{"formula": "HfIr2Zn", "sg": "Fm-3m", "case": "(110) surface plane, 4.4 Å thick layer", "xc": "HSE06 hybrid DFT", "work function φ [eV]": 4.4}
{"formula": "NbCo4Cu", "sg": "F-43m", "xc": "r2SCAN meta-GGA", "a [Å]": 6.631}
{"formula": "CrPd8", "sg": "I4/mmm", "xc": "PET-OMat-S (machine-learned potential)", "remark": "not the ground state", "ΔH_f [eV per atom]": -0.1}
{"formula": "ScTa3Ru4", "sg": "P4/mmm", "xc": "r2SCAN meta-GGA", "cell volume per atom [Å^3/atom]": 16}
{"formula": "BaCu8P4", "sg": "P-1", "case": "(100) surface, 5.0 Å film", "xc": "DFT-LDA", "remark": "doubtful: it includes the strain energy of another functional's geometry", "surface energy per unit area [J m⁻²]": 1.5}
{"formula": "HfTiAsP", "sg": "P6_3mc", "case": "substitutional tellurium impurity at the phosphorus site, substituted fraction x = 1/8", "xc": "DFT (PBEsol)", "ΔE_sub [eV]": 2.3}
{"formula": "hexagonal titanium diboride", "case": "substitutional niobium impurity at the titanium site, Nb doping level: 6.25%", "xc": "HSE06 hybrid DFT", "density of electronic states g(E) within roughly 0.4 eV on either side of the Fermi level [states/eV per atom]": 0.131}
{"formula": "GaO", "case": "(110) film, about 9 Å thick, with In for the outermost Ga", "xc": "r2SCAN meta-GGA", "work function φ [eV]": 4.9}
{"formula": "Fe4Ni", "sg": "R-3m", "case": "(10-11) surface, 8.4 Å film", "xc": "r2SCAN meta-GGA", "work function φ [eV]": 4.3}
{"formula": "YCuSe2", "sg": "P2/m", "xc": "WC", "electron band mass [m0]": 0.32}
{"formula": "TiAu2", "sg": "I4/mmm", "case": "substitutional tin impurity at the titanium site, Sn doping level: 20%", "xc": "HISS", "density of electronic states g(E) within roughly 0.4 eV on either side of the Fermi level [states/eV per atom]": 0.194, "spin polarization near the Fermi level [%]": -11.59, "cell spin magnetic moment [μB]": 4.173, "highest spin magnetic moment among all atomic sites [μB]": 0.978}
{"formula": "Mn5Ni", "sg": "P-62m", "xc": "DFT (PBEsol)", "density of electronic states g(E) within roughly 0.2 eV on either side of the Fermi level [states/eV per atom]": 1.281, "modulus of rigidity (Hill average) [GPa]": 132.2, "isotropic Young's modulus in the Voigt–Reuss–Hill (VRH) scheme [GPa]": 346.2, "stiffness matrix element C11 [GPa]": 470.3, "stiffness matrix element C12 [GPa]": 254.1, "stiffness matrix element C13 [GPa]": 178.6}
{"formula": "Mo2SSeTe2", "sg": "Cm", "xc": "r2SCAN meta-GGA", "remark": "doubtful: it includes the strain energy of another functional's geometry", "ΔH_f [eV per atom]": -0.6}
{"formula": "Cu2MoSe4", "sg": "I-42m", "case": "sheet, 2 layers", "xc": "optPBE-vdW", "electron affinity χ [eV]": 4.5}
{"formula": "Ba2SrAg", "sg": "Pnma", "case": "(010) surface, 5.5 Å film", "xc": "HSE06 hybrid DFT", "calculated bandgap energy [eV]": 0.0}
{"formula": "HfCo2Ni2Ga3", "sg": "P-4m2", "xc": "DFT (PBEsol)", "remark": "doubtful: the cell and its end members may not have kept one structure", "alloy formation enthalpy from the P4/mmm parent compounds HfCo4Ga3 and HfNi4Ga3 [meV/atom]": 19.39}
{"formula": "LiSr3Ru2O9", "sg": "P-3", "case": "neutral strontium vacancy defect (site 1 of 2), calculated in a cell of 45 atoms", "xc": "r2SCAN meta-GGA", "density of electronic states g(E) within roughly 0.4 eV on either side of the Fermi level [states/eV per atom]": 0.541}
{"formula": "Ru2RhAl3", "sg": "P-3m1", "case": "(10-10) surface plane, 7.3 Å thick layer", "xc": "HSE12s", "remark": "doubtful: it includes the strain energy of another functional's geometry", "surface energy per unit area [J m⁻²]": 3.0}
{"formula": "Y2Sc5InN8", "sg": "C2/m", "case": "neutral scandium vacancy defect (site 3 of 3), calculated in a cell of 32 atoms", "xc": "r2SCAN meta-GGA", "remark": "doubtful: the moment doesn't fit the electron count, so bands are partly filled on this k-mesh", "cell spin magnetic moment [μB]": 2.647, "highest spin magnetic moment among all atomic sites [μB]": 0.597}
{"formula": "ScTe3", "case": "neutral scandium vacancy defect in a sheet, calculated in a cell of 32 atoms", "xc": "r2SCAN meta-GGA", "remark": "doubtful", "work function φ [eV]": 5.0}
{"formula": "enargite Cu3AsS4", "case": "substitutional nickel impurity at the copper site (site 1 of 2), substituted fraction x = 1/12", "xc": "HSE06 hybrid DFT", "calculated largest eigenvalue gap in the neighborhood of the Fermi level [eV]": 0.783, "calculated HOMO-LUMO energy gap ΔE_HL [eV]": 0.000, "experiment": "undoped Cu3AsS4 (Pmn21): band gap = 1.24 eV"}
{"formula": "K2LaO6At", "sg": "Fm-3m", "case": "(110) surface plane, 9.2 Å thick layer", "xc": "DFT (PBEsol)", "VBM depth below vacuum [eV]": 5.6}
{"formula": "CrZn4", "sg": "I4/m", "case": "(110) surface, 12.6 Å film", "xc": "r2SCAN+rVV10", "work function φ [eV]": 4.2}
{"formula": "iron(II,III) oxide", "sg": "Amm2", "case": "substitutional copper impurity at the iron site (site 1 of 2), substituted fraction x = 1/18", "xc": "r2SCAN meta-GGA", "remark": "doubtful: the cells may differ in a second way, such as a distortion that only some of them made, so their differences needn't come from the stated change", "ΔE_sub [eV]": 1.5}
{"formula": "Rh2InP", "sg": "Pmmn", "case": "(100) surface plane, 3.5 Å thick layer", "xc": "HSE06 hybrid DFT", "calculated bandgap energy [eV]": 0.0}
{"formula": "Hf6RhSn2", "sg": "P-62m", "case": "neutral hafnium-on-tin antisite defect, calculated in a cell of 27 atoms", "xc": "MS0", "density of electronic states g(E) within roughly 0.4 eV on either side of the Fermi level [states/eV per atom]": 0.833}
{"formula": "ZrSiP2", "sg": "Pm", "xc": "HSE06 hybrid DFT", "bulk modulus [GPa]": 126}
{"formula": "HfV2O6", "sg": "C2/m", "xc": "r2SCAN+D3(BJ)", "magnetic moment [Bohr magnetons per atom]": 0.2}
{"formula": "IrPtSi4", "sg": "Fddd", "xc": "r2SCAN meta-GGA", "density of electronic states g(E) within roughly 0.4 eV on either side of the Fermi level [states/eV per atom]": 0.195}
{"formula": "Ti6AuAs2", "sg": "P31m", "xc": "HSE12s", "density of electronic states g(E) within roughly 0.4 eV on either side of the Fermi level [states/eV per atom]": 0.540}
{"formula": "GeSiS3", "sg": "P21/c", "xc": "HISS", "calculated bandgap energy [eV]": 3.2}
{"formula": "BaCuZn2", "sg": "R-3m", "case": "(11-20) surface, 4.3 Å film", "xc": "r2SCAN meta-GGA", "surface energy per unit area [J m⁻²]": 0.8}